crystal  symmetry  case  measured  theory  remark  result
cubic CaRuO3  Pm-3m  -  CaRuO3 (Pnma): volume = 11.29 Å³/atom (diffraction)  PBEsol  not the ground state  volume 11.6 Å3/atom
hafnium zirconate (HfZrO4)  C2/m  -  -  HSE06@PBE  -  theoretical direct band gap 5.511 eV
AlGa3N4  P3m1  -0.75% [0001] uniaxial strain  -  GFN1-xTB (tight binding)  -  volume 12.8 Å3/atom
calcium dichloride (CaCl2)  Fm-3m  -  CaCl2 (Pnnm): band gap = 10.5 eV (single crystal, XPS and quantum yield)  GW (G0W0@PBE)  -  theoretical direct band gap 7.922 eV